Q: What does SOGGA give for Al4FeNi3 (P4/mmm, No. 123)?
A: The mean atomic volume is 11.6 Å^3/atom.

Task: estimate the mBEEF result for SrGaAlTe2S2 (Pnc2).
Answer: mean atomic volume 30.3 Å^3/atom

Task: estimate the r²SCAN result for GaInO4Zn (R3m, No. 160).
Answer: mean atomic volume 11.6 Å^3/atom

Q: What does optB88-vdW give for NiAs-type TiAs (P63/mmc) (at 2 GPa)?
A: The mean atomic volume is 17.5 Å^3/atom.

Task: estimate the HSE result for MoNbCN (P21/m).
Answer: mean atomic volume 10.6 Å^3/atom

Task: estimate the HSE result for Hf2TaMo3 (P4mm).
Answer: mean atomic volume 17.8 Å^3/atom

Task: estimate the r²SCAN result for Al2AsGa2N3 (P3m1, No. 156) (pressurized to 5 GPa).
Answer: mean atomic volume 12.8 Å^3/atom

Task: estimate the SOGGA result for W4Mo (C2/m).
Answer: mean atomic volume 15.6 Å^3/atom

Task: estimate the GFN1-xTB (tight binding) result for GeSi2 (I-4m2, No. 119).
Answer: mean atomic volume 22.7 Å^3/atom

Task: estimate the SOGGA result for Pb2SiGe3 (Cm).
Answer: mean atomic volume 27.2 Å^3/atom

Task: estimate the HSE result for Ba2RhVO6 (Fm-3m).
Answer: mean atomic volume 12.2 Å^3/atom

Task: estimate the GGA-PBEsol result for Al2In3P4Sb (Imm2, No. 44).
Answer: mean atomic volume 24.9 Å^3/atom

Q: What does r2SCAN+D3(BJ)-ATM+SOC give for CaCsP (P4/nmm, No. 129) (pressurized to 4 GPa)?
A: The mean atomic volume is 30.3 Å^3/atom.

Q: What does PET-OMAD-S (machine-learned potential) give for MoN3Y (Cmcm, No. 63)?
A: The mean atomic volume is 13.3 Å^3/atom.

Q: What does GGA-PBEsol give for Cd2K2OSe2 (C2/m, No. 12) (+3% (010) biaxial strain)?
A: The mean atomic volume is 25.9 Å^3/atom.

Task: estimate the TM result for A15 Mo3Sn (+1.6% (110) biaxial strain).
Answer: mean atomic volume 16.7 Å^3/atom

Task: estimate the r²SCAN result for MoPt3 (Pmmn, No. 59) (-1.6% (100) biaxial strain).
Answer: mean atomic volume 14.9 Å^3/atom

Task: estimate the HSE result for AgH2K (C2/m, No. 12).
Answer: mean atomic volume 20.0 Å^3/atom

Task: estimate the CHGNet 0.3.0 (machine-learned potential) result for F6FeTa (Fm-3m, No. 225) (-2% [001] uniaxial strain).
Answer: mean atomic volume 17.0 Å^3/atom

Task: estimate the HSE result for Ag2CuPt3 (P-3m1, No. 164).
Answer: mean atomic volume 15.3 Å^3/atom

Task: estimate the DFT-LDA result for MgSSe2Zn2 (Imm2, No. 44).
Answer: mean atomic volume 22.3 Å^3/atom

Q: What does GGA-PBEsol give for SrGa4O7 (C2/c)?
A: The mean atomic volume is 14.2 Å^3/atom.
As measured, SrGa4O7 (C2/c) has a volume of 14.11 Å³/atom (diffraction).

Task: estimate the r²SCAN result for RuY3Zn2 (P4/mmm, No. 123).
Answer: mean atomic volume 21.6 Å^3/atom

Q: What does PET-OMat-S (machine-learned potential) give for Ge2Sn (P-3m1, No. 164)?
A: The mean atomic volume is 28.0 Å^3/atom.